Calculations on ZnP2 [Pna2_1, #33] (at a pressure of 20 GPa) with M05-2X yield a computed smallest direct gap of 4.495 eV. When ZnP2 (P43212) at ambient pressure is measured, the smallest direct gap is 2.46 eV (at an unstated temperature). Calculations on SrAsP [Pna2_1, #33] with HSE06 yield a computed smallest direct gap of 1.882 eV and a harmonic mean of the directional hole effective masses of 1.381 m_0. Calculations on In2GaB2N5 [R3m, #160] with AM05 yield a computed smallest direct gap of 0.561 eV. Calculations on C6N4 [P2_1/c, #14] (at a pressure of 8 GPa) with PBEsol+D3(BJ) yield a computed smallest direct gap of 1.589 eV. With LDA, we obtain for Ti2PtS6 [P-3m1] (remark: doubtful: the gap is so narrow that the bands may be crossed or inverted) a computed smallest direct gap of 0.356 eV. Calculations on Sr3Pb5O8 [I4mm, #107] with TASK yield a computed smallest direct gap of 3.220 eV. With DD-RSH-CAM+SOC, we obtain for C28H32CdO9 [C2, #5] a computed smallest direct gap of 5.420 eV. With r2SCAN+D4, we obtain for CBr4N2S3 [Pna2_1, #33] (at a pressure of 2 GPa) a computed smallest direct gap of 1.422 eV. Calculations on PbGe3O8 [C2/m] (+1.6% uniaxial strain along [010]) with SCAN yield a computed smallest direct gap of 0.667 eV. With HSE06, we obtain for Mg2Ge2SbPAs2 [P1, #1] (at the lattice parameters of Mg2Sn2SbPAs2) a computed smallest direct gap of 0.780 eV. Calculations on LaLuAl2O6 [P4/mmm, #123] (at a pressure of 12 GPa) with HSE06 yield a computed smallest direct gap of 5.274 eV and a harmonic mean of the directional hole effective masses of 0.813 m_0. Calculations on C2H6O6 [P2_1/c, #14] (at a pressure of 3 GPa) with HSE06+D3 yield a computed smallest direct gap of 5.557 eV. With HSEsol, we obtain for HfZrGe2O8 [C2/m] a computed smallest direct gap of 3.107 eV. Calculations on AgCN [R3m] with LDA (remark: doubtful: it relaxed to a cell whose proportions differ from the given one's by over 8%) yield a computed smallest direct gap of 2.752 eV. Calculations on AgF2H [R-3m, #166] (at a pressure of 8 GPa) with WC yield a computed smallest direct gap of 1.675 eV. Calculations on rock-salt YN [Fm-3m] with evGW0@r2SCAN yield a computed smallest direct gap of 1.361 eV. In experiments on it, the smallest direct gap is 1.45 eV (powder, optical absorption edge). With r2SCAN, we obtain for Bi2GaS4Cl [C2/m, #12] (at a pressure of 1.5 GPa) a computed smallest direct gap of 1.725 eV. Calculations on C2H6Hg [P2_1/c, #14] with HSE06+D3 yield a computed smallest direct gap of 5.380 eV. With LDA, we obtain for AgCd2InS4 [Cm, #8] (remark: doubtful: the gap is so narrow that the bands may be crossed or inverted) a computed smallest direct gap of 0.086 eV. With HSEsol, we obtain for stannite Cu2ZnGeSe4 (at a pressure of 1 GPa) a computed smallest direct gap of 0.799 eV. Measurements on Cu2ZnGeSe4 (I-4) at ambient pressure find a band gap of 1.38 eV (powder, diffuse reflectance). Calculations on K4CuAgSbBi [Cm, #8] (+1% strain applied along the [001] axis) with GW (G0W0 from r2SCAN) yield a computed smallest direct gap of 1.956 eV. Calculations on B7N4P3 [I-4m2, #119] (+1% strain applied along the [100] axis) with HSE06 yield a computed smallest direct gap of 1.540 eV, an E_strain of 1.311 meV per atom and a stress along the uniaxial loading direction (positive for tension) of 5.491 GPa. With HSE06, we obtain for Ti2Pt2InSb [I-42d, #122] ((001) in-plane biaxial strain of +2.4%) a computed smallest direct gap of 1.149 eV, an E_strain of 14.23 meV per atom and a ⟨σ_∥⟩ (tension positive) of 4.939 GPa. With evGW0@r2SCAN, we obtain for Ga6Al2Se5S3 [P3m1, #156] (at a pressure of 4 GPa) a computed smallest direct gap of 2.862 eV.